Simulation summary

[r2SCAN] Hf2TiCN2 in P3m1, F atom occupying a C lattice site, on 1 of 4 sublattice sites: a = 3.185 angstrom, length of lattice vector c = 7.694 angstrom, ⟨d_NN⟩ (dopant site, 6-fold coordination) = 2.379 angstrom, relative change in volume per atom = 0.641 %
[HSE06] CuH in P63mc, neutral O interstitial, 48-atom cell: calculated widest band gap in the vicinity of the Fermi level = 1.692 eV, calculated highest occupied to lowest unoccupied eigenvalue gap = 1.692 eV
[PBEsol] TaNb3C4 in Pmm2, vanadium atom occupying a Ta lattice site, on 1 of 4 sublattice sites: substitution energy E_sub = 0.62 eV
[PBE] CoFe (001) surface in Imma, 8.1 Å thick film: density of states N(E) averaged over approximately E_F ± 0.2 eV = 0.794 states/eV per atom, spin polarization near the Fermi level = -63.12 %, largest on-site spin moment = 2.899 μ_B
[PBEsol] TiN in P-6m2, (11-20) surface, 8.6 Å film: density of states N(E) averaged over approximately E_F ± 0.2 eV = 0.644 states/eV per atom, spin polarization near the Fermi level = 2.33 %
[LDA] Ga4Se3S in Cm: V/N = 22.8 Å3/atom
[PET-MAD-S 1.6 (machine-learned potential)] Ti3CN2 in P-3m1: E_f = -1.71 eV/atom
[r2SCAN] TiO2 in Pnma, Br substituting for O (2-fold site), 1 in 16: calculated widest band gap in the vicinity of the Fermi level = 3.304 eV, calculated highest occupied to lowest unoccupied eigenvalue gap = 0.000 eV; vs measured: undoped TiO2 (phase not stated): band gap = 3.2 eV (bulk)
[PBE] SnGeO4 (010) surface in Pmn21, 9.3 Å thick film: average distance from each atom to its closest neighbor = 1.941 angstrom, film thickness measured between the outermost atomic centers = 9.054 angstrom, minimum nearest-neighbour distance = 1.889 angstrom
[HSE06] AlBAs2 (11-20) surface in R3m, 5.6 Å thick film (remark: doubtful: the step to a band edge, which was taken from another method's bands, may not hold here): calculated bandgap = 0.00 eV
[HSE06] In3TeSeS in Cm, two-dimensional crystal, 2 layers thick: calculated direct band gap = 1.740 eV
[LDA] TiReFeCo in P4mm, (110) surface, 6.2 Å film: average distance from each atom to its closest neighbor = 2.379 angstrom, film thickness measured between the outermost atomic centers = 4.390 angstrom, minimum nearest-neighbour distance = 2.334 angstrom
[PBE] hexagonal TaSi2 (0001) surface, 4.4 Å thick film: density of states N(E) averaged over approximately E_F ± 0.2 eV = 0.599 states/eV per atom
[AM05] W3Ag2 (010) surface in Fmmm, 8.9 Å thick film (remark: doubtful: it includes the strain energy of another functional's geometry): γ_surf = 2.45 J/m2
[PBE] Sn3C2Ge (11-20) surface in P3m1, 5.7 Å thick film: density of states N(E) averaged over approximately E_F ± 0.2 eV = 0.329 states/eV per atom
[optB88-vdW] TaMoS2Se2 in R3m, neutral Ta-on-Mo antisite, supercell of 24 atoms: density of states N(E) averaged over approximately E_F ± 0.4 eV = 0.464 states/eV per atom
[CHGNet 0.3.0 (machine-learned potential)] YAlO3 (11-20) surface in R-3c, 8.0 Å thick film: γ_surf = 0.98 J/m2
[GLLB-SC] α-MoO3 in Pnma, sheet, 1 layer: orientationally averaged effective hole mass (harmonic average) = 1.355 m0
[HSE06+D3(BJ)-ATM] SnO in Pmn21, two-dimensional crystal, 4 layers thick: calculated bandgap = 2.29 eV; vs measured: SnO (P4/nmm): optical gap = 4.2 eV (nanostructure, 1 layer, electron energy-loss onset)
[LDA] NbCl4 in C2/m: electron effective mass m* = 2.05 m0
[HSE06@PBE] RbAuI3 in C2/m, (100) surface, 17.6 Å film: calculated bandgap = 1.14 eV; vs measured: bulk RbAuI3 (distorted double perovskite, monoclinic, C2/m): band gap = 1.11 eV (powder absorption spectroscopy)
[PW91] HfZr3Si4S4 in I4mm (remark: doubtful: it includes the strain energy of another functional's geometry): E_f = -1.20 eV/atom
[PBE] TiCu (100) surface in Pnma, 10.4 Å thick film: average distance from each atom to its closest neighbor = 2.530 angstrom, film thickness measured between the outermost atomic centers = 9.319 angstrom, minimum nearest-neighbour distance = 2.502 angstrom
[PBEsol] Na2MoO4 in I41/amd, N atom occupying an O lattice site, on 1 of 16 sublattice sites: calculated widest band gap in the vicinity of the Fermi level = 3.180 eV, calculated highest occupied to lowest unoccupied eigenvalue gap = 0.000 eV; vs measured: undoped Na2MoO4 (Fd-3m): optical gap = 4.57 eV (absorption edge from [F(R)hv]^2 plot, UV-Vis diffuse reflectance)
[PBEsol] Al3As2Sb in Imm2 (remark: doubtful): orientationally averaged effective hole mass (harmonic average) = 0.214 m0
[PBE] α-quartz SiO2 in P3221, neutral O vacancy, 27-atom cell: average outward relaxation of the first-neighbor shell around the defect = -0.327 angstrom, largest displacement of a host atom = 0.662 angstrom
[PBE] WMoS3Se in P3m1, neutral vacancy on the Mo sublattice, supercell of 24 atoms (remark: doubtful: the moment doesn't fit the electron count, so bands are partly filled on this k-mesh): total spin magnetic moment of the cell = 1.097 μ_B, largest on-site spin moment = 0.165 μ_B
[rVV10] TeSe11 in C2: polycrystalline shear modulus in the Voigt-Reuss-Hill approximation = 14.56 GPa, E_VRH = 36.90 GPa, largest normal-mode wavenumber at the simulation cell's Brillouin-zone center = 212.3 cm-1, mixing energy relative to Te and Se in the P3121 structure = 1.304 meV per atom, Poisson's ratio ν_H in the Hill approximation = 0.267
[LDA] MgZnO2 in R-3m, neutral vacancy on the Mg sublattice, -1.5% biaxial strain in the (0001) plane (cubic {111}), 28-atom supercell: total spin magnetic moment of the cell = 1.967 μ_B, largest on-site spin moment = 0.198 μ_B
[PBE] Zr2Ti2VN5 in Imm2 (remark: doubtful: it includes the strain energy of another functional's geometry): E_f = -1.77 eV/atom
[MS2] Pb3Sn2S5 in C2/m, Sb substituting for S (site 1 of 3), 1 in 15 (remark: doubtful: it includes the strain energy of another functional's geometry): substitution energy E_sub = 1.19 eV
[r²SCAN+SOC] HfTaCN in P1, neutral vacancy on the Ta sublattice (site 2 of 3), supercell of 24 atoms: density of states N(E) averaged over approximately E_F ± 0.4 eV = 0.260 states/eV per atom